First-principles data

1. yttrium nickel manganese germanide (Y2Ni3MnGe4) [P-4m2]: v2-sregTM density of states within about 0.2 eV of the Fermi level 0.532 states/eV per atom, largest spin moment on one atom 3.235 μB
2. NbSBr2 [C2]: r2SCAN+D3(BJ) computed smallest direct gap 1.107 eV
3. BaZn2As2 [P-3m1], -1% biaxial strain in the (0001) plane: LDA volume 22.6 Å³ per atom [observed: unstrained BaZn2As2 (Pnma): volume = 23.19 Å³/atom (diffraction)]
4. Bi2TeO6 [Aea2], +1.5% biaxial strain in the (001) plane, other dimensions held: r2SCAN (remark: doubtful) energy relative to the unstrained cell 4.081 meV/atom
5. tetragonal SrSnO3 [I4/mcm], -3.6% uniaxial strain along [110]: PBEsol median energy of the optical transitions 8.477 eV, energy relative to the unstrained cell 12.78 meV/atom, uniaxial stress, positive in tension -8.534 GPa
6. Ga2AlB2N5 [Imm2], +5.4% shear strain between [010] and [001]: PBEsol computed smallest direct gap 2.833 eV
7. Hf-Sn compound Hf3Sn [Pm-3m]: r2SCAN volume 21.5 Å³ per atom
8. iron nitride (Fe3N2) [I4/mmm], no spin: r2SCAN density of states within about 0.4 eV of the Fermi level 1.468 states/eV per atom, energy relative to the ferromagnetic start 735.1 meV per Fe atom
9. zirconium titanium nitride (ZrTi2N3) [I4/mmm], -2.25% uniaxial strain along [110]: HSE06 computed band gap 0.00 eV
10. Ta3NbRu4 [I4/mmm]: PET-MAD-S 1.6 (machine-learned potential) energy of formation -0.33 eV per atom
11. Nb2MnCu9 [P4/mmm]: PET-OMat-S (machine-learned potential) (remark: not the ground state) energy of formation 0.25 eV per atom
12. strontium magnesium telluride (SrMg5Te6) [C2/m]: AM05 (remark: doubtful: it includes the strain energy of another functional's geometry) energy of formation -0.96 eV per atom
13. Ta2O5 [I4/mmm]: r2SCAN+rVV10 volume 14.1 Å³ per atom [observed: Ta2O5 (Pmmm): volume = 12.73 Å³/atom (diffraction)]
14. Ag-Ni-Al compound AgNi3Al4 [P4/mmm]: SevenNet-0 (machine-learned potential) (remark: without LO-TO splitting) top optical phonon 375 cm⁻¹
15. Fe-Pt-Ni compound FePt2Ni [P4/mmm], +1.5% biaxial strain in the (001) plane: HSE06 net moment 1.43 μB per atom
16. NbPt5Zn2 [I4/mmm], -3% biaxial strain in the (001) plane, other dimensions held: r2SCAN density of states within about 0.2 eV of the Fermi level 0.355 states/eV per atom, energy relative to the unstrained cell 47.11 meV/atom, mean in-plane stress, positive in tension -18.14 GPa
17. Mn-Ni-Al compound MnNi5Al4 [P4/mmm]: MACE-MPA-0 (machine-learned potential) bulk modulus 161 GPa
18. FePt6Ni [P4/mmm]: SCAN+rVV10 (remark: doubtful) spin polarisation near the Fermi level -17.33 %
19. chromium cobalt carbide (Cr3Co3C) [Fd-3m]: PBE net moment 0.47 μB per atom
20. Co-Au-Cu compound CoAu3Cu [C2/c]: HSE06 (remark: not the ground state) density of states within about 0.2 eV of the Fermi level 0.237 states/eV per atom, spin polarisation near the Fermi level -5.39 %, largest spin moment on one atom 2.099 μB
21. HfNb2Si2C5 [R3m]: HSE06 computed band gap 0.00 eV
22. lithium niobium ruthenium silicide (LiNbRuSi) [F-43m]: PBEsol energy of formation -0.55 eV per atom
23. HFeOSe [Pm], -2% biaxial strain in the (010) plane: r2SCAN (remark: doubtful) spin polarisation near the Fermi level 11.44 %
24. TaC (tantalum carbide) [P6_3/mmc], started as NiAs type: r2SCAN density 13.64 g/cm³, mean distance to the nearest neighbour 2.276 Å, lattice constant a 3.136 Å, lattice constant c 5.516 Å, shortest distance from Ta to another atom 2.276 Å [observed: TaC (fcc, Fm-3m): density = 14.48 g/cm³]